DFT results

CoNi2Al [No. 123] (constrained to the CoNi2Ga lattice) was studied in MS-B86bl, where its theoretical band gap equals 0.0 eV. Within LDA, TiCoSi [Pnma] is found to have a theoretical band gap of 0.0 eV. Within r2SCAN, In6Al3GaP10 [No. 6] ((100) in-plane biaxial strain of -3%) is found to have a theoretical band gap of 1.3 eV. MoInO4 [No. 164] was studied in mBEEF, where its theoretical band gap equals 3.9 eV. In experiments on AlH3 (R-3c) at ambient pressure, the optical gap is 3.72 eV (powder, UV-vis diffuse reflectance absorption edge). alpha-AlH3 (under 15 GPa pressure) was studied in GW (G0W0@PBEsol), where its theoretical band gap equals 4.4 eV. Within optB88-vdW, Cr2Se2ClI [No. 25] is found to have a theoretical band gap of 0.0 eV. In experiments on unstrained Ti4AlN3 (P63/mmc), the band gap is 0 eV (a metal, no gap). Ti4AlN3 MAX phase ((10-10) in-plane biaxial strain of +2%) was studied in HSE06, where its theoretical band gap equals 0.0 eV. Within GW (G0W0@r²SCAN), Li2SiF6 [No. 150] is found to have a theoretical band gap of 13.5 eV.